First-principles data

When Pt₃Pd₅Ge₄Si₄ (Pm) is calculated with PET-OMat-S (machine-learned potential), the volume is 16.0 Å³ per atom.
We ran revPBE on SnIn (P4/mmm) and found that its volume is 29.2 Å³ per atom.
When GeSiO4 (Cc) is calculated with PET-MAD-S 1.6 (machine-learned potential), the volume is 15.5 Å³ per atom.
We ran PET-OMat-S (machine-learned potential) on Na₉Ba (P-6m2) and found that its volume is 40.0 Å³ per atom.
When VTi₂HfO₈ (P2) is calculated with PBEsol, the volume is 11.8 Å³ per atom.
When BiIn₄Ag₃ (Pm) is calculated with PET-MAD-S 1.6 (machine-learned potential), the volume is 23.8 Å³ per atom.
When rock-salt InN is calculated with GFN1-xTB (tight binding), the volume is 14.3 Å³ per atom. Experimentally, InN (P63mc) has a volume of 15.39 Å³/atom (diffraction).
We ran PBEsol on PdNiSi2 (Pmn21) and found that its volume is 13.3 Å³ per atom.